DFT (LDA) gives Au2Mo (Immm) (lattice parameters set to MoPd2 values) a calculated band gap Eg of 0.0 eV.
DFT (PBEsol) gives tellurium disulfide (TeS2) (P4_12_12) a calculated smallest direct gap of 0.960 eV.
SG4 predicts that Hf2Al2C3 (C2/m) (remark: doubtful: it includes the strain energy of another functional's geometry) has a ΔHf of -0.4 eV per atom.
DFT (PBEsol) gives PbCd2Se2Te (P3m1) a calculated smallest direct gap of 0.850 eV.
hybrid DFT (HSE06) predicts that Al2Pb2O5 (Immm) has a calculated band gap Eg of 3.1 eV.
optB86b-vdW gives Ag2AuPdSi6 (P2) (remark: doubtful: it includes the strain energy of another functional's geometry) a ΔHf of 0.2 eV per atom.
MACE-MPA-0 (machine-learned potential) predicts that Mo4Ru3 (I4/mmm) (remark: doubtful: it relaxed to a cell whose proportions differ from the given one's by over 8%) has a ΔHf of 0.2 eV per atom.
hybrid DFT (HSE06) predicts that hexagonal lithium peroxide (P6_3/mmc) ((10-10)-plane biaxial strain: -3%) has a calculated smallest direct gap of 4.843 eV, an E_strained − E_unstrained of 9.553 meV atom⁻¹ and a direction-averaged in-plane stress σip (positive for tension) of -6.229 GPa. Measurements on unstrained LiO (P63/mmc) find an optical gap of 3.0 eV (powder, 295 K, UV/Vis diffuse reflectance).